{"formula": "β-Ta", "sg": "#136", "case": "-1% biaxial strain parallel to (001)", "experiment": "unstrained Ta (P-421m): volume = 18.44 Å³/atom (295 K, diffraction)", "xc": "EAM (force field)", "V/N [Å3/atom]": 18.0}
{"formula": "ZrSiO₄", "sg": "#5", "case": "pressurized to 4 GPa", "experiment": "ZrSiO4 (I41/amd) at ambient pressure: volume = 10.86 Å³/atom (diffraction)", "xc": "DFT-PBEsol", "V/N [Å3/atom]": 14.0}
{"formula": "Ga-Al-Bi compound GaAlBi₂", "sg": "#160", "xc": "PBE+D3", "V/N [Å3/atom]": 33.1}
{"formula": "CsRbSn₂Br₆ (cesium rubidium tin bromide)", "sg": "#123", "case": "+1% biaxial strain parallel to (100)", "xc": "DFT-PBE", "V/N [Å3/atom]": 41.7}